First-principles data

crystal & space group & case & functional & remark & result & measured \\
\hline
hexagonal AgAlO$_2$ & #194 & - & evGW0@PBEsol & - & calculated E$_g$ 2.91 eV & AgAlO2 (β, cristobalite type): band gap 2.83 eV \\
monoclinic HfSi$_2$Ge$_3$N$_8$ & #12 & - & WC & doubtful: it includes the strain energy of another functional's geometry & formation energy referenced to the R$\bar{3}$m phases of Si$_3$Ge$_3$N$_8$ and Hf$_3$Ge$_3$N$_8$ 108.5 meV atom⁻¹ & - \\
SrCa3Se4 & Pm-3m & - & PBEsol & - & transverse sound velocity v$_t$ of the polycrystalline aggregate 2.835 km/s; Debye temperature from elastic constants 313.7 K & - \\
trigonal SnVAsO$_6$ & #149 & - & SOGGA & not the ground state & cell volume per atom 10.6 A^3/atom & - \\
tetragonal Ta$_2$NbWGe$_2$Si$_6$ & #107 & - & PBEsol & doubtful & formation energy referenced to the P4mm phases of TaWGeSi$_3$ and TaNbGeSi$_3$ -3.134 meV atom⁻¹ & - \\
In4GaP5 & I-4 & - & PET-OMat-S (machine-learned potential) & - & bulk modulus K 61 GPa & - \\
trigonal Mn$_3$VSe$_8$ & #164 & - & r2SCAN+rVV10 & - & cell volume per atom 20.8 A^3/atom & - \\
orthorhombic Be$_2$SnZn$_2$S$_5$ & #44 & - & r2SCAN & - & CBM effective mass 0.44 m_e & - \\
cubic CaTe & #221 & - & PBEsol & - & cell volume per atom 29.0 A^3/atom & CaTe (Fm-3m): volume 31.93 Å³/atom (diffraction) \\
tetragonal Sb$_2$O$_2$Se & #139 & - & BEEF-vdW & - & C$_{11}$ 152.8 GPa; C$_{12}$ 74.93 GPa; C$_{13}$ 36.47 GPa; C$_{33}$ 111.1 GPa; C$_{44}$ -381.9 GPa & - \\
ScAgZn2 & Fm-3m & - & PBEsol & - & D(E) averaged from about 0.2 eV below to about 0.2 eV above E$_F$ 0.366 states/eV per atom; mean magnitude of the group velocity on the Fermi surface 5.958 10⁵ m/s; Drude ħω_p (rms average over x, y and z) 4.784 eV; directionally averaged resistivity–mean free path product 13.79 10⁻¹⁶ Ω m² & - \\
Ca4As2HBr & R-3m & - & PBEsol & without LO-TO splitting & ω$_{max}$(Γ) 664 cm-1 & - \\
tetragonal La$_4$Pd$_2$Zn$_2$BC & #139 & - & HSE06 & - & bulk modulus K 71 GPa & - \\
monoclinic CsK$_2$TlCl$_4$ & #10 & +0.8% isotropic strain within the (001) plane & LDA & - & cell volume per atom 31.1 A^3/atom & - \\
cubic NbIrSi & #216 & - & PBEsol & doubtful & direction-averaged optical dielectric constant 21.11; directionally averaged long-wavelength refractive index 4.594 & - \\
cubic ZrRuRhGa & #216 & - & HSEsol & - & D(E) averaged from about 0.2 eV below to about 0.2 eV above E$_F$ 0.038 states/eV per atom; arithmetic mean of the Voigt and Reuss shear moduli 118.3 GPa; Hill-averaged Young's modulus 302.3 GPa; C$_{11}$ 382.4 GPa; C$_{12}$ 148.6 GPa; C$_{44}$ 119.3 GPa & - \\
β-MoSi$_2$ & - & +2.4% isotropic strain within the (10$\bar{1}$0) plane & r2SCAN & - & lattice constant c 6.735 Å; crystallographic density D$_x$ 6.098 g/cm3; ⟨d$_{NN}$⟩ 2.596 Å; min. Si–1NN distance 2.588 Å; longest Si–X distance (X = first-shell neighbor) 2.712 Å; out-of-plane strain ε$_⊥$ for the (10$\bar{1}$0) orientation -0.981 % & unstrained MoSi2 (β, CrSi2 type, P6222): a = 4.596, c = 6.55 Å, density 6.32 g/cm³ \\
CaZnGa2 & Cmcm & - & vdW-DF3-opt1 & - & calculated E$_g$ 0.00 eV & - \\
tetragonal BeNaAgSiSe$_4$ & #82 & -2.4% uniaxial deformation along [110] & PBEsol+D3 & - & calculated minimum vertical band gap 1.616 eV & - \\
InGaS2 & R3m & - & TASK & doubtful & CBM effective mass 0.27 m_e & - \\
cubic Hf$_3$ZrN & #221 & - & TPSS & - & cell volume per atom 18.1 A^3/atom & - \\
tetragonal In$_2$GaAl$_2$As$_5$ & #119 & - & r2SCAN+D3(BJ)-ATM & doubtful: it includes the strain energy of another functional's geometry & enthalpy of formation -0.46 eV atom⁻¹ & - \\
rhombohedral Ge$_5$C$_3$ & #160 & - & r2SCAN & without LO-TO splitting & ω$_{max}$(Γ) 1004 cm-1 & - \\
HfAsN & P4/nmm & - & r2SCAN & without LO-TO splitting & ω$_{max}$(Γ) 689 cm-1 & - \\
Y3Si & Pm-3m & - & LDA & - & cell volume per atom 23.2 A^3/atom & - \\
HfZr3Pd2 & P4mm & - & WC & - & cell volume per atom 19.3 A^3/atom & - \\
rhombohedral Ga$_5$N$_2$AsSb$_2$ & #160 & - & vdW-DF & doubtful: it includes the strain energy of another functional's geometry & enthalpy of formation 0.10 eV atom⁻¹ & - \\
orthorhombic TaMoIr$_2$ & #47 & - & PBEsol & - & bulk modulus K 319 GPa & - \\
4Hb-TaS2 & P63/mmc & +1% biaxial strain in the (0001) plane, other dimensions held & rVV10 & without LO-TO splitting & ω$_{max}$(Γ) 374 cm-1 & unstrained TaS2 (2H, P63/mmc): highest zone-centre phonon 400 cm⁻¹ (Raman spectroscopy) \\
Cu2Au2Ag & C2/c & +0.75% biaxial strain in the (001) plane & v2-sregTM & - & D(E) averaged from about 0.2 eV below to about 0.2 eV above E$_F$ 0.279 states/eV per atom & - \\
AgBrCl & P21/m & -1% uniaxial strain along [010] & rev-vdW-DF2 & - & D(E) averaged from about 0.2 eV below to about 0.2 eV above E$_F$ 0.711 states/eV per atom & - \\
GeSn2SiO8 & Cmm2 & - & LDA & - & harmonic average of the effective mass of holes over crystal directions 1.489 m_e & - \\